Computed values

compound, space group, case, theory, remark, result, expt.
tetragonal Ti-In compound TiIn, "P4/mmm, #123", -, MS2, without LO-TO splitting, top optical phonon 257 cm-1, -
hexagonal Sr-Hf-Cu compound SrHfCu10, "P6/mmm, #191", -, PBEsol, -, elastic constant C44 45.48 GPa; Poisson's ratio (Hill average) 0.334; longitudinal speed of sound in a polycrystal 4.605 km/s; transverse speed of sound in a polycrystal 2.299 km/s; elastic Debye temperature 317.0 K, -
trigonal iron aluminum fluoride FeAl2F9, "P-3m1, #164", +2% biaxial strain parallel to (0001), RPBE+U, -, net moment 0.4 μB/atom, -
hexagonal hafnium niobium nitride HfNbN2, "P-6m2, #187", -, r2SCAN, doubtful, mean Fermi velocity 4.656 10⁵ m/s, -
InPS4, I-4, +1% uniaxial strain along [100], GLLB-SC, -, mean electron mass 0.48 m_e, -
tetragonal copper gallium sulfide CuGaS2, "P4/mmm, #123", -0.8% strain applied along the [001] axis, PBE+D3(BJ), -, calculated band gap 0.0 eV, "unstrained CuGaS2 (chalcopyrite, I-42d): band gap = 2.5 eV"
trigonal Hg6SeS2Te3, "P31m, #157", -, PET-OMat-S (machine-learned potential), without LO-TO splitting, top optical phonon 230 cm-1, -
tetragonal Th-Zn compound Th2Zn, "I4/mcm, #140", -, PBEsol, -, elastic constant C44 41.50 GPa; Poisson's ratio (Hill average) 0.308; longitudinal speed of sound in a polycrystal 3.244 km/s; transverse speed of sound in a polycrystal 1.708 km/s; elastic Debye temperature 192.7 K, -
tetragonal Gd-Ru-Pb compound GdRu2Pb2, "I4/mmm, #139", -, LDA, -, density of states within about 0.2 eV of the Fermi level 1.034 states/eV per atom; spin polarisation near the Fermi level -37.99 %; largest spin moment on one atom 6.838 μB, -
monoclinic lead cadmium telluride PbCdTe2, "C2/m, #12", -1.5% biaxial (001) strain at constant perpendicular cell length, HSE06, -, calculated smallest direct gap 0.909 eV, -
Bi2STe2, -, free-standing 2D crystal, PBE, -, mean electron mass 0.12 m_e, -
tetragonal cadmium iron oxide CdFeO2, "P4/mmm, #123", -, PBEsol, -, net moment 1.0 μB/atom, -
HfSiO4, I41/amd, +2.4% uniaxial strain along [100], PBE, without LO-TO splitting, top optical phonon 968 cm-1, "unstrained HfSiO4 (I41/amd): highest zone-centre phonon = 1022 cm⁻¹ (powder, Raman spectroscopy)"
trigonal Mn-Fe compound MnFe2, "P-3m1, #164", -4.5% biaxial strain parallel to (0001), MEAM (force field), -, volume 11 Å³/atom, -
rocksalt InN, -, -, PBEsol, -, bulk modulus 180 GPa, bulk modulus = 170 GPa (rocksalt)
trigonal Fe-Ir-Ni compound FeIrNi2, "P-3m1, #164", -, PET-OMat-S (machine-learned potential), -, shear modulus (Hill average) 88.82 GPa; Young's modulus (Hill average) 234.0 GPa; elastic constant C11 355.0 GPa; elastic constant C12 162.3 GPa; elastic constant C13 133.8 GPa; elastic constant C33 355.0 GPa, -
CsCuBr3, C2221, -1.5% biaxial strain in the (010) plane, PBE0, -, calculated smallest direct gap 1.355 eV, -
monoclinic TaNb2PO10, "Pm, #6", -, vdW-DF-C09, -, calculated smallest direct gap 1.367 eV, -
Sc2Se2Te, -, "free-standing 2D crystal, +1.5% in-plane biaxial strain", GLLB-SC, -, hole mass (harmonic mean over directions) 0.384 m_e, -
CoPd, P4/mmm, spins alternating (001) planes, PBEsol, doubtful: it includes the strain energy of another functional's geometry, energy relative to the ferromagnetic start 65.63 meV per Co atom, -
orthorhombic lithium titanium manganese fluoride LiTi2MnF10, "Fdd2, #43", -, PBE+U, -, lattice constant a 13.44 Å; lattice constant b 15.31 Å; lattice constant c 7.750 Å, -
CaCu5-type SrCu5, "P6/mmm, #191", -1% biaxial strain parallel to (0001), PBEsol, -, lattice constant a 5.130 Å; lattice constant c 3.986 Å; density 7.410 g/cm³; mean distance to the nearest neighbour 2.563 Å; shortest distance from Sr to its first shell of neighbours 2.962 Å; longest distance from Sr to its first shell of neighbours 3.248 Å, "unstrained SrCu5 (P6/mmm): a = 5.261, c = 4.058 Å (diffraction)"
rhombohedral lanthanum bismuth aluminum oxide LaBiAl2O6, "R32, #155", +1.5% biaxial strain parallel to (0001), PET-OMAD-S (machine-learned potential), -, "energy relative to the unstrained cell 6.416 meV/atom; mean in-plane stress, positive in tension 6.106 GPa", -
MoSnO4, Cmmm, +2.4% shear strain between [010] and [100], SevenNet-l3i5 (machine-learned potential), -, energy relative to the unstrained cell 0.710 meV/atom; shear stress 0.767 GPa, -